First-principles data

Task: estimate the r2SCAN+rVV10 result for trigonal SnSi3 (space group P3m1) (at p = 3 GPa).
Answer: density of states within about 0.4 eV of the Fermi level 0.141 states/eV per atom

Task: estimate the GGA-PBEsol result for cubic Mo2TaNb (space group Fm-3m).
Answer: density 11.86 g/cm³, mean distance to the nearest neighbour 2.767 Å, lattice constant a 6.390 Å and mean distance from the Ta site to its 8 nearest neighbours 2.767 Å

Q: What does GGA-PBEsol give for Sn2GeSi (space group P3m1) (+1.5% biaxial strain in the (0001) plane)?
A: The theoretical band gap is 0.00 eV.

Q: What does GGA-PBE give for rhombohedral Al4P3Sb (space group R3m) (under uniaxial strain of +1% in the [0001] direction)?
A: The energy relative to the unstrained cell is 0.908 meV/atom and the uniaxial stress, positive in tension is 1.299 GPa.

Task: estimate the Tersoff (force field) result for 6H-SiC (space group P63mc) ((0001) biaxial strain, ε = +1.5%).
Answer: volume 10.0 Å³/atom
In the lab, unstrained SiC (6-layer polytype, P63mc) shows a volume of 10.36 Å³/atom (diffraction).

Task: estimate the SevenNet-l3i5 (machine-learned potential) result for cubic AlCoMnNb (space group F-43m).
Answer: volume 13.3 Å³/atom

Task: estimate the GGA-PBEsol result for trigonal Sn2CdSSe2 (space group P3m1).
Answer: density 6.192 g/cm³, mean distance to the nearest neighbour 2.854 Å, lattice constant a 4.107 Å, lattice constant c 9.910 Å and mean distance from the Cd site to its 6 nearest neighbours 2.796 Å

Task: estimate the r²SCAN result for rhombohedral ZnGeN2 (space group R-3m) ((10-10) biaxial strain, ε = +1.5%) (remark: doubtful).
Answer: hole mass (harmonic mean over directions) 0.618 m_e

Task: estimate the GGA-PBE result for orthorhombic SnSiO4 (space group Cmmm).
Answer: volume 10.2 Å³/atom

Task: estimate the SevenNet-l3i5 (machine-learned potential) result for orthorhombic GaAlY (space group Cmcm).
Answer: formation energy -0.58 eV/atom

Task: estimate the PET-OMAD-S (machine-learned potential) result for monoclinic GaAl2In2Y3N8 (space group Cm) (under uniaxial strain of +1.2% in the [100] direction).
Answer: energy relative to the unstrained cell 1.456 meV/atom and uniaxial stress, positive in tension 3.199 GPa

Task: estimate the GGA-PBE result for trigonal V2CaAs2 (space group P-3m1) ((0001) biaxial strain, ε = -0.75%).
Answer: volume 19.5 Å³/atom

Task: estimate the BLYP result for hexagonal VIn2CS (space group P-6m2).
Answer: transverse speed of sound in a polycrystal 1.998 km/s and elastic Debye temperature 241.1 K

Task: estimate the GGA-PBEsol result for cubic TiZrBa2O6 (space group Fm-3m).
Answer: theoretical smallest direct gap 2.375 eV

Q: What does PBEsol+SOC give for Sc3InN4 (space group Cmmm)?
A: The theoretical smallest direct gap is 0.730 eV.

Q: What does rev-vdW-DF2 give for rhombohedral PbGeBiAs (space group R3m)?
A: The density is 8.080 g/cm³, the mean distance to the nearest neighbour is 2.676 Å, the lattice constant a is 3.655 Å, the lattice constant c is 30.05 Å and the mean distance from the Bi site to its first shell of neighbours is 2.848 Å.

Task: estimate the PBE+U result for orthorhombic CrTiO3F2 (space group Cmcm).
Answer: magnetic moment 0.29 μB/atom

Q: What does SCAN give for cubic CdRbF3 (space group Pm-3m) (at the lattice parameters of CsCdF3) (remark: doubtful)?
A: The hole mass (harmonic mean over directions) is 0.957 m_e.

Task: estimate the GGA-PBEsol result for InAl3O6 (space group R-3) (R3 order with 12% unlike pairs).
Answer: energy relative to the R3 order with 50% unlike pairs 2.851 meV/atom and hole mass (harmonic mean over directions) 1.809 m_e

Q: What does optB88-vdW give for trigonal HgCdSe2 (space group P3m1) (under uniaxial strain of +2.4% in the [1-100] direction, other dimensions fixed)?
A: The lowest optical phonon at the zone centre (negative if imaginary) is 27.16 cm⁻¹.

Q: What does GGA-PBE give for monoclinic Li2GeS3 (space group Cc)?
A: The density is 2.432 g/cm³, the mean distance to the nearest neighbour is 2.281 Å, the lattice constant a is 6.656 Å, the lattice constant b is 11.97 Å, the lattice constant c is 6.489 Å and the β of the conventional cell is 105.2 °.

Q: What does GGA-PBEsol give for monoclinic Ti3Zr3Hf2N8 (space group P2/m)?
A: The formation energy is -1.93 eV/atom.

Task: estimate the PBE+D3(BJ) result for tetragonal PbS2 (space group P42/nmc).
Answer: density 5.825 g/cm³, mean distance to the nearest neighbour 2.558 Å, lattice constant a 4.081 Å and mean distance from the Pb site to its 4 nearest neighbours 2.558 Å

Q: What does GGA-PBEsol give for GeSc2TiO6 (space group R3) (+2% biaxial strain in the (0001) plane, other dimensions held) (remark: doubtful)?
A: The hole mass (harmonic mean over directions) is 7.081 m_e.